Calculated properties

monoclinic Ni2GeSi [P21/m, no. 11] / SevenNet-0 (machine-learned potential) / volume per atom: 13 Å³ per atom
orthorhombic TiSnS4 [Imma, no. 74], (110) facet, 12.5 Å film / r²SCAN / valence band maximum below the vacuum level: 6.3 eV
orthorhombic HfW3O8 [Pmmm, no. 47] / GGA-PBE / calculated electronic band gap: 0.0 eV
orthorhombic cadmium monoantimonide (CdSb) [Pbca, no. 61], (001) facet, 8.7 Å film / PET-OMat-S (machine-learned potential) / surface energy: 0.2 J m⁻²
anti-NiAs-type niobium(III) nitride, (10-10) facet, 5.0 Å film / GGA-PBEsol / vacuum work function: 4.3 eV [expt.: NbN (phase not stated): work function 3.92 eV]
cubic barium aluminum tantalate (Ba2AlTaO6) [Fm-3m, no. 225], hafnium substitutional on aluminum, 1 in 4 / GGA-PBEsol / unit-cell edge length a: 8.023 Å / doped-site bond distance d_avg, averaged over the 6 nearest neighbours: 2.043 Å / volume change per atom: 3.233 %
α-MoO3 [Pnma], sheet, 2 layers / LDA / valence band maximum below the vacuum level: 8.7 eV [expt.: MoO3 (Pnma): ionisation energy 9.5 eV]
Cd3HgTeS3 [Cm] / Stillinger-Weber (force field) / S-wave velocity of the polycrystalline material: 2.260 km s⁻¹ / ΘD (elastic): 249.9 K
brookite titanium(IV) oxide [Pbca, no. 61] / LDA / volume per atom: 10 Å³ per atom [expt.: volume 10.72 Å³/atom (diffraction)]
ScInN2 [Pmm2], neutral In-on-Sc antisite (site 3 of 3), 24-atom cell, from the pure elements / AM05 (remark: doubtful: it includes the strain energy of another functional's geometry) / E_form: 4.1 eV
fluorite-type platinum dialuminide [Fm-3m, no. 225], (110) facet, 12.6 Å film / GGA-PBE / mean distance to the closest neighbouring atom: 2.537 Å / z_max − z_min of the slab's atomic positions: 10.34 Å / minimum interatomic distance: 2.521 Å
HfNbC2 [P4/mmm], Ta substituting for Hf, 1 in 8 / TPSS / DOS within ~0.4 eV of EF: 0.290 states/eV per atom
tetragonal NiRu [P4/mmm, no. 123], (110) facet, 9.0 Å film / GGA-PBEsol / surface energy: 3.0 J m⁻²
orthorhombic MgCd2ZnS2O2 [Amm2, no. 38] / GGA-PBE / polycrystalline longitudinal elastic wave velocity vl: 4.628 km s⁻¹ / S-wave velocity of the polycrystalline material: 2.045 km s⁻¹ / ΘD (elastic): 254.9 K
orthorhombic Sc2AlAs3 [Immm, no. 71], (001) facet, 5.7 Å film / LDA (remark: doubtful: it includes the strain energy of another functional's geometry) / surface energy: 1.6 J m⁻²
orthorhombic barium carbonate (BaCO3) [Pnma, no. 62], (001) facet, 8.9 Å film / LDA / electron affinity (EA): 0.8 eV